First-principles data

BaAg2Se2 (space group I4/mmm) / B3LYP / calculated smallest direct gap: 1.916 eV
rubidium iodate (space group Pmn21, #31), with the lattice vectors of CsIO3 / evGW0@r2SCAN / calculated smallest direct gap: 4.926 eV / median energy of the optical transitions: 9.623 eV [experiment: unstrained RbIO3 (R3m): band gap = 4.0 eV (powder)]
Ca4TeSF4 (space group C2/m, #12) / DFT-r2SCAN / calculated smallest direct gap: 2.608 eV
MgHg3Te4 (space group P3m1, #156) / DFT-HSE06 / calculated smallest direct gap: 0.462 eV
Sr2ZnO2ClBr (space group I4mm, #107) / DFT-r2SCAN / calculated smallest direct gap: 3.961 eV
AlSnTe3 (space group P-31m) / DFT-HSE06 / calculated smallest direct gap: 1.329 eV
LiBeP (space group R-3m, #166) / r2SCANh / calculated smallest direct gap: 3.085 eV
PdO2 (space group P63mc), +1.5% biaxial strain in the (0001) plane / r2SCAN+D3(BJ) / calculated smallest direct gap: 1.677 eV
Cu2InGaTe4 (space group I-4, #82), P = 8 GPa / HSEsol / calculated smallest direct gap: 1.721 eV [experiment: Cu2InGaTe4 (alloy, I-42d): band gap = 1.27 eV (film, optical absorption)]
In4AlGaN6 (space group Pm, #6), [100] axis strained by +2%, remaining dimensions unchanged / DD-r2SCANH / calculated smallest direct gap: 1.306 eV
CsCdBiBr6 (space group P312, #149) / SOGGA / calculated smallest direct gap: 3.551 eV
hafnium zirconate (space group P-421m, #113) / DD-RSH-CAM / calculated smallest direct gap: 6.627 eV
TiSi2-type RuAl2, -0.75% strain applied along the [010] axis / GW (G₀W₀@HSE06) / calculated smallest direct gap: 1.709 eV
Cu2CdTiS4 (space group I-42m), -0.5% uniaxial strain along [100] / DFT-HSE06 / calculated smallest direct gap: 1.845 eV
Ga4AlP5 (space group Imm2, #44), with the lattice vectors of Ga4AlAs5 / rVV10 / calculated smallest direct gap: 0.977 eV
Mg2CdHgZn2Te6 (space group P2, #3), under biaxial strain of +1.2% in the (001) plane / vdW-DF-cx / calculated smallest direct gap: 0.600 eV